formula & space group & case & functional & remark & result & experiment \\
\hline
tetragonal FeCo$_2$Ni & P4mm, No. 99 & - & LDA & - & magnetization M 1.57 μB/atom & - \\
Al$_2$SeS & - & isolated sheet, ε$_{biax}$ = +2% in plane & PBEsol & - & electron affinity 4.09 eV & - \\
Ga3Al2N5 & I-4m2 & +1.5% uniaxial strain along [001], other dimensions held & PBE & - & directionally averaged hole effective mass (harmonic mean) 0.490 m_e; strain energy per atom 1.960 meV/atom; uniaxial normal stress (compression negative) 3.855 GPa & - \\
Co2SiO4 & Fd-3m & +0.8% biaxial strain in the (110) plane & rigid-ion Morse (force field) & - & atomic volume 9.8 A^3/atom & unstrained Co2SiO4 (Pnma): volume 10.51 Å³/atom (55 K, diffraction) \\
monoclinic InPOF$_5$ & C2/m, No. 12 & - & SevenNet-0 (machine-learned potential) & - & E$_f$ -2.27 eV atom⁻¹ & - \\
AuNi2 & I4/mmm & - & EAM (force field) & - & lowest optical-branch frequency at the BZ center (negative for an imaginary mode) 147.1 1/cm & - \\
rhombohedral SnGe$_9$ & R3m, No. 160 & - & r2SCAN & doubtful: it includes the strain energy of another functional's geometry & E$_f$ 0.03 eV atom⁻¹ & - \\
tetragonal MoGeSi & I4mm, No. 107 & - & vdW-DF-cx & - & total DOS at the Fermi energy 0.116 states/eV per atom & - \\
CrNbN2 & R-3m & at 20 GPa & PBEsol & - & magnetization M 0.42 μB/atom & - \\
orthorhombic TiTaCu$_6$ & Pmm2, No. 25 & +1.2% shear, axes [100] and [001] & r2SCAN & - & computed energy gap 0.00 eV & - \\
Pb4SnSeTe4 & Imm2 & - & PBE & - & computed energy gap 0.45 eV & - \\
tetragonal PNbS$_4$ & I$\bar{4}$, No. 82 & under biaxial strain of +2% in the (001) plane, other dimensions fixed & r2SCAN & without LO-TO splitting & top zone-centre optical mode 434 1/cm & - \\